Simulation summary

LiLuRuH6 (F-43m) by HSE06 hybrid DFT -> calculated lowest direct band-gap energy E_dir 4.191 eV
trigonal CaAg2Se2 (P-3m1, No. 164), in the unit cell of SrAg2Se2 by HSE06 hybrid DFT -> calculated lowest direct band-gap energy E_dir 1.431 eV
monoclinic K2HgSiS3Se (Cm, No. 8) by HSE06 hybrid DFT -> calculated lowest direct band-gap energy E_dir 2.480 eV
triclinic BaSrB2O5 (P1, No. 1) by RS-DDH -> calculated lowest direct band-gap energy E_dir 7.623 eV
NaCdPTe4 (I-4) by HSE06 hybrid DFT -> calculated lowest direct band-gap energy E_dir 1.929 eV
trigonal Al3PAs2 (P3m1, No. 156), uniaxial strain ∥ [1-100]: +1% by r2SCAN meta-GGA -> calculated lowest direct band-gap energy E_dir 2.652 eV
trigonal NaTlCu2Te2 (P-3m1, No. 164) by HSE06 hybrid DFT -> calculated lowest direct band-gap energy E_dir 1.612 eV
tetragonal BaAg2F8 (I422, No. 97) by HSE06 hybrid DFT -> calculated lowest direct band-gap energy E_dir 3.960 eV
tetragonal HgZnTe2 (P-4m2, No. 115), biaxially strained by +3% in the (001) plane by GW (G0W0@r²SCAN) -> calculated lowest direct band-gap energy E_dir 0.781 eV
Sr4SbBiO (I4mm), on the lattice of Ba4SbBiO by mBEEF -> calculated lowest direct band-gap energy E_dir 1.134 eV
trigonal Ca2SeH2 (P-3m1, No. 164) by optB88-vdW -> calculated lowest direct band-gap energy E_dir 2.683 eV
CdCN2 (R-3m), +4.5% shear strain between [0001] and [11-20] by DFT (PBEsol) -> calculated lowest direct band-gap energy E_dir 2.362 eV
LiAg2AlF6 (Fm-3m) by HSE12s -> calculated lowest direct band-gap energy E_dir 5.324 eV
trigonal CaMg5As4 (P-3m1, No. 164) by HSEsol -> calculated lowest direct band-gap energy E_dir 1.917 eV
tetragonal In2Al2PAs3 (P-4m2, No. 115), biaxially strained by -1% in the (110) plane by HSE06 hybrid DFT -> calculated lowest direct band-gap energy E_dir 1.683 eV, strain energy E_s 1.641 meV per atom, mean in-plane normal stress in the tension-positive convention -1.067 GPa
Rb2LiSbCl6 (Fm-3m) by HSE06 hybrid DFT -> calculated lowest direct band-gap energy E_dir 4.183 eV
Cs2SeI4 (I4/mmm), +1.5% biaxial strain in the (001) plane by DD-RSH-CAM -> calculated lowest direct band-gap energy E_dir 3.720 eV
cubic Ge3P4 (P-43m, No. 215) by DFT (PBEsol) (remark: doubtful: the gap is so narrow that the bands may be crossed or inverted) -> calculated lowest direct band-gap energy E_dir 0.225 eV
tetragonal KNa2BN2 (I4/mmm, No. 139) by DD-r²SCANH -> calculated lowest direct band-gap energy E_dir 4.950 eV
rhombohedral Lu2BiSbO6 (R3, No. 146) by DSH -> calculated lowest direct band-gap energy E_dir 5.507 eV
K2MgSiS4 (I-42m) by r²SCAN+D3(BJ)-ATM+SOC -> calculated lowest direct band-gap energy E_dir 4.255 eV
rhombohedral Ga5Al2As4Sb3 (R3m, No. 160), (10-10) biaxial strain, ε_∥ = -1.5%, ε_⊥ = 0 by HSE06 hybrid DFT -> calculated lowest direct band-gap energy E_dir 0.333 eV, strain energy E_s 5.948 meV per atom, mean in-plane normal stress in the tension-positive convention -2.559 GPa
cubic Rb3RhH6 (Fm-3m, No. 225) by HSE06 hybrid DFT -> calculated lowest direct band-gap energy E_dir 4.592 eV
AgBiOSe (P4/nmm), +3% biaxial strain in the (110) plane, other dimensions held by MN12-SX -> calculated lowest direct band-gap energy E_dir 1.069 eV
cubic MgS2 (Pa-3, No. 205), biaxially strained by +2% in the (001) plane by evGW@r²SCAN -> calculated lowest direct band-gap energy E_dir 4.849 eV
Sr3GeN3 (R-3) by HSE06 hybrid DFT -> calculated lowest direct band-gap energy E_dir 1.190 eV, hole effective mass (harmonic mean over directions) 0.890 m0
monoclinic MgZn3S2Te2 (C2, No. 5) by evGW0@r²SCAN -> calculated lowest direct band-gap energy E_dir 3.069 eV
hexagonal BaCaOS (P63mc, No. 186) by DD-RSH-CAM -> calculated lowest direct band-gap energy E_dir 5.669 eV
tetragonal MgHgZn2Se4 (P-4m2, No. 115), biaxially strained by -3% in the (001) plane by HSE06 hybrid DFT -> calculated lowest direct band-gap energy E_dir 1.640 eV, strain energy E_s 9.191 meV per atom, mean in-plane normal stress in the tension-positive convention -1.983 GPa
zinc-blende SiGe (F-43m) by HSE06 hybrid DFT -> calculated lowest direct band-gap energy E_dir 2.665 eV
orthorhombic Ga5As3Sb2 (Imm2, No. 44) by HISS+SOC -> calculated lowest direct band-gap energy E_dir 0.903 eV; vs experimental value: GaAs0.6Sb0.4 (alloy, F-43m): band gap = 0.95 eV (298 K, E0 transition; flash-evaporated films and bulk samples, optical measurement)
hexagonal YN (P63/mmc, No. 194), strained +4.5% in shear between [1-100] and [11-20] by DD-r²SCANH -> calculated lowest direct band-gap energy E_dir 2.230 eV; vs experimental value: unstrained YN (Fm-3m): smallest direct gap = 1.45 eV (powder, optical absorption edge)